First-principles data

With DD-r2SCANH, we obtain for ordered Ga0.75Al0.25N (space group P3m1) a calculated minimum direct band gap of 4.132 eV. In the lab, Ga0.75Al0.25N (alloy, P63mc) shows a band gap of 3.95 eV (film, 106 nm, 300 K, spectroscopic ellipsometry). With r2SCAN, we obtain for TaCo2As2 (space group P-3m1) a volume per atom of 15 Å³ per atom. Calculations on HfSSe (space group P-3m1) with rVV10 yield a volume per atom of 24 Å³ per atom. With PBEsol, we obtain for AgPbBr3 (space group Pm) ((001) biaxial strain, ε = +2.4%) a strain energy Es of 3.250 meV atom⁻¹ and a mean in-plane stress (negative in compression) of 0.556 GPa. Calculations on V6TaMo (space group P4/mmm) with r2SCAN yield a near-Fermi-level density of states (DOS, window half-width ≈ 0.2 eV) of 1.563 states/eV per atom. With r2SCAN+SOC, we obtain for Nb3Ru (space group Immm) a volume per atom of 17 Å³ per atom. With MS2, we obtain for GaAl2PSb2 (space group P3m1) a calculated Eg of 0.0 eV. Calculations on Pb3O4 (space group Pbam) with LDA yield a volume per atom of 16 Å³ per atom. Measurements on Pb3O4 (P42/mbc) find a volume of 18.20 Å³/atom (293 K, diffraction).